DFT results

Crystal  Symmetry  experiment  Method  Cell volume per atom [Å³ per atom]
orthorhombic palladium disulfide  -  volume = 18.99 Å³/atom (diffraction)  r²SCAN-L  20.3
Laves phase Bi2Cs  -  -  PBE+D3  37.8
rocksalt calcium oxide  -  volume = 13.92 Å³/atom (298 K, diffraction)  optB86b-vdW  13.7
B3CsGeO7  Pna21  volume = 13.69 Å³/atom (293 K, diffraction)  optB88-vdW  13.7
CsDyTe3Zn  Cmcm  volume = 35.46 Å³/atom (153 K, diffraction)  LDA  33.1
NaH  Fm-3m  volume = 14.53 Å³/atom (diffraction)  rVV10  13.7
CrNaO6Si2  C2/c  volume = 10.46 Å³/atom (diffraction)  rev-vdW-DF2  10.6
α-aluminum hydride  -  AlH3 (Pnnm): volume = 9.52 Å³/atom (293 K, diffraction)  GGA-PBEsol  8.0
BiO9SmW2  Pnma  volume = 14.09 Å³/atom (293 K, diffraction)  GGA-PBE  14.6
A15 Cr3Ga  -  volume = 12.58 Å³/atom (diffraction)  r²SCAN  14.4
Mn2Sc Laves phase  -  -  PBE0  19.2
CrGe2LiO6  P21/c  volume = 10.79 Å³/atom (295 K, diffraction)  HSE06  10.9
BrFeO5Te2  P21/c  volume = 16.67 Å³/atom (291 K, diffraction)  r²SCAN+D3  16.7
CsCl-type cesium auride  -  volume = 38.60 Å³/atom (293 K, diffraction)  optB86b-vdW  37.6
Re2Al  I4/mmm  -  PBE0  14.1
B2 rhodium aluminide  Pm-3m  -  optB88-vdW  13.5